DFT-r2SCAN predicts that Sc5GeSe5 [C2/m] has a volume per atom of 22.1 A^3/atom. EAM (force field) gives WTa<sub>10</sub> [C2/m, No. 12] a volume per atom of 17.8 A^3/atom. DFT-PBEsol predicts that CuZn2Al [I4/mmm] has a volume per atom of 13.6 A^3/atom. DFT-HSE06 gives MgCs<sub>2</sub>I<sub>4</sub> [I4/mmm, No. 139] a volume per atom of 47.0 A^3/atom. SevenNet-0 (machine-learned potential) gives SrRuO3 [R-3m] a volume per atom of 13.2 A^3/atom. Measurements on SrRuO3 (Pnma) find a volume of 12.08 Å³/atom (diffraction). DFT-r2SCAN predicts that In<sub>3</sub>Cd<sub>2</sub>ZnP<sub>3</sub>Se<sub>3</sub> [Cm, No. 8] has a volume per atom of 26.1 A^3/atom. MACE-MPA-0 (machine-learned potential) gives AlAg<sub>3</sub> [C2/c, No. 15] a volume per atom of 17.3 A^3/atom. DFT-r2SCAN predicts that NiW<sub>2</sub>P<sub>3</sub> [C2/m, No. 12] has a volume per atom of 14.0 A^3/atom. PET-OMat-S (machine-learned potential) predicts that Sn<sub>2</sub>In<sub>3</sub>AlMn<sub>6</sub>Zr [P-6m2, No. 187] has a volume per atom of 17.1 A^3/atom. DFT-PBEsol predicts that TiRh3 [Pm-3m] has a volume per atom of 13.7 A^3/atom. Measurements on it find a volume of 13.96 Å³/atom (diffraction). DFT-r2SCAN gives AlGa<sub>2</sub>As<sub>3</sub> [C2, No. 5] a volume per atom of 22.8 A^3/atom. mBEEF gives Zr<sub>2</sub>B [C2/m, No. 12] a volume per atom of 16.7 A^3/atom. DFT-PBEsol predicts that NiAl<sub>8</sub>MoTi<sub>2</sub> [P3m1, No. 156] has a volume per atom of 14.9 A^3/atom. DFT-r2SCAN predicts that Al<sub>2</sub>Ru<sub>3</sub>B<sub>2</sub> [Cmmm, No. 65] has a volume per atom of 11.1 A^3/atom. DFT-PBEsol predicts that MgCd2Hg2S5 [Imm2] has a volume per atom of 24.5 A^3/atom. DFT-PBEsol gives La<sub>2</sub>Sb [P4/nmm, No. 129] a volume per atom of 31.7 A^3/atom. When La2Sb (I4/mmm) is measured, the volume is 32.32 Å³/atom (diffraction). DFT-r2SCAN gives BiCdSr<sub>2</sub>Sb [Cmc2<sub>1</sub>, No. 36] a volume per atom of 34.8 A^3/atom. r2SCAN+rVV10 gives Ge<sub>2</sub>Sb<sub>4</sub>STe<sub>7</sub> [Pm, No. 6] a volume per atom of 30.1 A^3/atom. DFT-r2SCAN gives MgCd5Y8Ag2 [I4/mmm] a volume per atom of 25.6 A^3/atom. CHGNet 0.3.0 (machine-learned potential) predicts that Gd2S3-type Y<sub>2</sub>O<sub>3</sub> has a volume per atom of 13.1 A^3/atom. Experiment gives Y2O3 (Ia-3) a volume of 14.90 Å³/atom (295 K, diffraction). DFT-r2SCAN predicts that MgCdS2 [Cm] has a volume per atom of 24.0 A^3/atom. DFT-r2SCAN predicts that Ga<sub>2</sub>AsSb [Pmn2<sub>1</sub>, No. 31] has a volume per atom of 25.7 A^3/atom. DFT-PBEsol gives CuNa<sub>5</sub>N<sub>2</sub> [I4/mmm, No. 139] a volume per atom of 22.9 A^3/atom. DFT-PBEsol predicts that BaBi3 [C2/m] has a volume per atom of 35.8 A^3/atom. DFT-HSE06 gives Ba<sub>3</sub>SiS<sub>2</sub>O<sub>3</sub> [R3m, No. 160] a volume per atom of 23.7 A^3/atom. PET-OMat-S (machine-learned potential) predicts that BaRh2Zn2 [I4/mmm] has a volume per atom of 21.2 A^3/atom. r2SCAN+SOC gives Bi<sub>8</sub>PdZnRh<sub>2</sub> [I4/mmm, No. 139] a volume per atom of 26.3 A^3/atom. DFT-PBEsol gives Ag<sub>5</sub>Ti<sub>2</sub> [I4/mmm, No. 139] a volume per atom of 16.6 A^3/atom. DFT-r2SCAN gives ZnPt<sub>2</sub>SrGe [I-4m2, No. 119] a volume per atom of 20.0 A^3/atom. DFT-r2SCAN gives Bi<sub>3</sub>Sb<sub>2</sub>Te<sub>2</sub> [C2/m, No. 12] a volume per atom of 35.7 A^3/atom. DFT-r2SCAN predicts that MoW [Amm2, No. 38] has a volume per atom of 15.8 A^3/atom. DFT-r2SCAN predicts that SnSc<sub>4</sub>Mg<sub>2</sub>Si<sub>3</sub> [Amm2, No. 38] has a volume per atom of 19.8 A^3/atom.